DFT results

Within DFT-LDA, Ag2MnSnS4 (#121) (+2% biaxial strain in the (001) plane) is found to have a magnetic moment of 0.61 μB per atom.

Within r2SCAN meta-GGA, MnPtGe (P63/mmc) (spins ferromagnetic) is found to have a magnetic moment of 1.35 μB per atom. As measured, MnPtGe (P-62c) has a saturation moment per atom of 1.1 μB (powder, 1.8 K, SQUID magnetometry).

NaCaMnF6 (#15) was studied in r2SCAN meta-GGA, where its magnetic moment equals 0.45 μB per atom.

TaV3O8 (Amm2) (+1% uniaxial strain along [010]) was studied in HSEsol, where its magnetic moment equals 0.33 μB per atom.

Within RPBE, Co3NiCu3Zn (#187) (at 4 GPa) is found to have a magnetic moment of 0.62 μB per atom.

Within r2SCAN meta-GGA, nickel (#227) (remark: doubtful) is found to have a magnetic moment of 0.71 μB per atom. When Ni (fcc, Fm-3m) is measured, the saturation moment per atom is 0.6 μB.

CoCu (R-3m) was studied in LAK, where its magnetic moment equals 0.91 μB per atom.

cubic iron(III) fluoride (#221) (-0.8% biaxial strain in the (001) plane) was studied in PBE+U, where its magnetic moment equals 1.25 μB per atom.

Within GGA-PBEsol, Rb2AgMnF6 (#225) (+0.8% uniaxial strain along [111]) is found to have a magnetic moment of 0.40 μB per atom.

MgCd2CuO4 (#156) was studied in r2SCAN meta-GGA, where its magnetic moment equals 0.12 μB per atom.

Within vdW-DF-cx, Heusler MnCo2Si (#225) is found to have a magnetic moment of 1.25 μB per atom. In the lab, MnCo2Si (Fm-3m) shows a saturation moment per atom of 1.268 μB (L2_1 full Heusler, 4 K, neutron diffraction).

Within revPBE, a nanosheet of cobalt bromide is found to have a magnetic moment of 1.00 μB per atom.

Within optB88-vdW, MnZn (#221) is found to have a magnetic moment of 1.40 μB per atom.

Within r2SCAN meta-GGA, Mn2SeTe (#21) is found to have a magnetic moment of 0.00 μB per atom.

ScNbFe4 (F-43m) was studied in GGA-PBE, where its magnetic moment equals 0.96 μB per atom. When Sc0.5Nb0.5Fe2 (alloy, P63/mmc) is measured, the saturation moment per atom is 0.1433 μB (4 K, magnetometry).

Within DFT-LDA, HfTi2VO8 (P2) (-2% uniaxial strain along [010]) is found to have a magnetic moment of 0.08 μB per atom.

Within PBE+D3(BJ), ReSeTe (#156) (on the lattice of WSeTe) is found to have a magnetic moment of 0.05 μB per atom.

cubic CsMnF3 (Pm-3m) was studied in PBE+U (remark: not the ground state), where its magnetic moment equals 1.00 μB per atom.

A nanosheet of TaVNb2S8 (+2.4% biaxial strain in its plane) was studied in GGA-PBE, where its magnetic moment equals 0.17 μB per atom.

Within r2SCAN meta-GGA, MnFeCoNi5 (#47) is found to have a magnetic moment of 1.41 μB per atom.

Within GGA-PBEsol, MnPt2CoB2 (#8) (+1.2% biaxial strain in the (001) plane) is found to have a magnetic moment of 0.67 μB per atom.

NbMoO5 (Amm2) was studied in GGA-PBE, where its magnetic moment equals 0.05 μB per atom.

Within r2SCAN meta-GGA, Cs3MgNi2F9 (#194) is found to have a magnetic moment of 0.27 μB per atom.

Within GGA-PBEsol, SRO (#140) (-1% biaxial strain in the (001) plane) is found to have a magnetic moment of 0.32 μB per atom. When unstrained SrRuO3 (orthorhombic perovskite, Pnma) is measured, the saturation moment per atom is 0.28 μB.